When tetragonal Cs2PdSe8 [I41/acd] is calculated with B3LYP, the volume per atom is 39.2 Å^3/atom.

When Bi12SiO20 [I23] is calculated with r2SCAN+rVV10, the E_coh is 4.33 eV atom⁻¹.

We ran r2SCANh on cubic perovskite BaSnO3 and found that its Debye characteristic temperature is 525 K. When it is measured, the Debye temperature is 522 K (polycrystal, 95% dense, from elastic constants, ultrasonic pulse-echo sound speeds).

When spinel CdIn2S4 is calculated with r2SCAN0 (remark: of the electrons alone, at long wavelengths), the optical index n is 2.40 and the birefringence is 0.000. In the lab, it shows a refractive index of 2.55.

When rhombohedral Bi2Se3 [R-3m] is calculated with LDA, the longitudinal sound speed is 3.14 km s⁻¹, the transverse sound velocity vt is 1.81 km s⁻¹ and the Debye characteristic temperature is 192 K. In experiments on it, the Debye temperature is 180 K.

We ran PBE on zinc-blende InSb [F-43m] and found that its single-crystal elastic constant C33 is 54.1 GPa, its single-crystal elastic constant C44 is 25.6 GPa and its single-crystal elastic constant C66 is 25.6 GPa. In experiments on it, the C44 is 30.2 GPa (cubic, single crystal, 298 K).

When NaCl-type LaP is calculated with r2SCAN, the lattice parameter a is 6.071 Å. In the lab, it shows a = 6.025 Å (NaCl type).

When cubic SrF2 is calculated with B3LYP, the calculated direct band gap is 9.17 eV.

We ran r2SCAN on rutile MgF2 and found that its high-frequency dielectric constant is 1.92. In the lab, it shows an electronic permittivity of 1.9 (rutile).

When monoclinic Ga4SnSe7 [Pc] is calculated with PBEsol, the calculated direct band gap is 1.72 eV. In experiments on Ga4SnSe7 (Pc), the band gap is 2.55 eV (monoclinic, single crystal).

We ran PBE0 on B4 ZnO and found that its polycrystalline shear modulus G is 47.0 GPa, its isotropic Young's modulus is 127 GPa, its isotropic Poisson's ratio is 0.355, its single-crystal elastic constant C11 is 214 GPa, its single-crystal elastic constant C12 is 122 GPa and its single-crystal elastic constant C13 is 106 GPa. In the lab, it shows a shear modulus of 44.2 GPa, a Young's modulus of 122 GPa (hexagonal, 293 K, polycrystal average from single-crystal data), a Poisson's ratio of 0.34, a C11 of 209 GPa (zincite, single crystal, 298 K), a C12 of 121.1 GPa (zincite, single crystal, 298 K) and a C13 of 101.3 GPa (hexagonal, single crystal, 293 K, ultrasonic).

We ran r2SCAN+U+rVV10 on CdCl2-type CoCl2 and found that its calculated Eg is 3.16 eV. Experiment gives it an optical gap of 3.35 eV (single crystal, charge-transfer absorption edge).

When tetragonal BiOI [P4/nmm] is calculated with PBE (remark: the highest of several in any direction), the LO(Γ) frequency is 464 cm^-1.

When orthorhombic CsYZnSe3 [Cmcm] is calculated with revPBE, the formation energy from the elements is -1.40 eV atom⁻¹.

We ran vdW-DF2 on zinc-blende ZnS [F-43m] and found that its transverse optical phonon frequency at the Γ point is 235 cm^-1. When ZnS (F-43m) is measured, the zone-centre TO phonon is 272 cm⁻¹ (zincblende, Raman scattering).

We ran r2SCAN+rVV10 on monoclinic LiYbW2O8 [P2/c] and found that its E_coh is 6.31 eV atom⁻¹.

When 1T-ZrSe2 [P-3m1] is calculated with HSE06 (remark: the highest of several in any direction), the LO(Γ) frequency is 268 cm^-1.

We ran HSE06 on Sr2Nb2O7 [Cmc21] and found that its calculated direct band gap is 4.41 eV. Experimentally, it has a band gap of 3.9 eV (layered perovskite).

When orthorhombic PdSe2 (r2SCAN+rVV10 optimized structure) is calculated with HSE06 with spin-orbit coupling, the calculated Eg is 0.56 eV. In the lab, PdSe2 (Pbca) shows a band gap of 0.49 eV (layered pentagonal, 300 K, photoconductor spectral response).

When yttrium gallium garnet (Y3Ga5O12) is calculated with BEEF-vdW, the incompressibility is 150 GPa. Measurements on Y3Ga5O12 (Ia-3d) find a bulk modulus of 175 GPa (garnet, single crystal, from measured elastic constants, Brillouin scattering).

We ran B3LYP on monoclinic Ba3Ta2Se9 [P21/c] (remark: it relaxed far from the starting structure) and found that its formation energy from the elements is -1.50 eV atom⁻¹.

We ran vdW-DF2 on orthorhombic Dy4GaSbS9 [Aea2] and found that its formation energy from the elements is -1.67 eV atom⁻¹.

We ran HSE06, corrected for spin-orbit coupling on rock-salt ThN and found that its formation energy from the elements is -1.62 eV atom⁻¹. Measurements on it find a formation enthalpy of -93.5 kcal/mol (single crystal, 298 K).

When orthorhombic GdPd [Cmcm] is calculated with r2SCAN, the lattice parameter a is 3.781 Å, the unit-cell parameter b is 10.667 Å and the lattice constant c is 4.533 Å. In experiments on it, a = 3.736, b = 10.55, c = 4.548 Å (diffraction, on the paper's own axes).

When FeSO4 [Pnma] is calculated with RPBE, the formation energy from the elements is -1.07 eV atom⁻¹. Experiment gives FeSO4 (phase not stated) a formation enthalpy of -928.4 kJ/mol (298 K).

When orthorhombic K2PdSe10 [Pbam] (r2SCAN+rVV10 optimized structure) is calculated with r2SCAN+rVV10 with independent particles and HSE06's gap, where absorption reaches 1 per μm, the calculated optical bandgap is 1.89 eV.

We ran r2SCAN+U on 3R-CuFeO2 and found that its lattice parameter a is 3.040 Å and its lattice constant c is 17.134 Å. Experimentally, it has a = 3.034, c = 17.166 Å (diffraction).

We ran QSGW on defect chalcopyrite ZnGa2Se4 [I-4] (on the r2SCAN structure) and found that its calculated Eg is 3.35 eV. In experiments on it, the band gap is 2.2 eV (defect chalcopyrite, 298 K, approximate).

When zircon-type HoVO4 is calculated with HSE06, the formation energy from the elements is -3.16 eV atom⁻¹.

We ran r2SCAN+rVV10 on IrSn2 [Fm-3m] and found that its E_coh is 5.16 eV atom⁻¹.

We ran MS2 on Pd [Fm-3m] and found that its longitudinal sound speed is 4.89 km s⁻¹, its transverse sound velocity vt is 2.32 km s⁻¹ and its Debye characteristic temperature is 315 K. Experiment gives it a longitudinal speed of sound of 4540 m/s (fcc, 293 K), a transverse speed of sound of 1900 m/s (fcc) and a Debye temperature of 275 K.

We ran r2SCAN0 on cubic LiBaF3 [Pm-3m] and found that its lattice parameter a is 3.962 Å. Experiment gives it a = 3.995 Å (perovskite).